First-principles data

1. RuLaBa2O6 (C2/m, #12): DFT-PBE volume 15.9 Å³/atom; vs experimental value: RuLaBa2O6 (P-1): volume 15.59 Å³/atom (diffraction)
2. silver orthovanadate (Ag3VO4) (I-42d, #122): DFT-r2SCAN volume 14.0 Å³/atom; vs experimental value: Ag3VO4 (C2/c): volume 14.55 Å³/atom (153 K, diffraction)
3. Te2O3F2 (P-1, #2): r2SCAN+D4 volume 14.4 Å³/atom
4. Be2As2O7 (R-3, #148): r2SCAN+rVV10 volume 14.1 Å³/atom
5. RhEu2H5 (I4mm, #107): DFT-r2SCAN volume 12.9 Å³/atom
6. MoLiN2F4 (I-4, #82): DFT-r2SCAN volume 13.6 Å³/atom
7. TaTiEuO6 (Cm, #8): DFT-r2SCAN volume 13.2 Å³/atom
8. barium tellurite (BaTeO3) (P213, #198): DFT-PBE volume 21.0 Å³/atom; vs experimental value: BaTeO3 (P21/m): volume 18.76 Å³/atom (diffraction)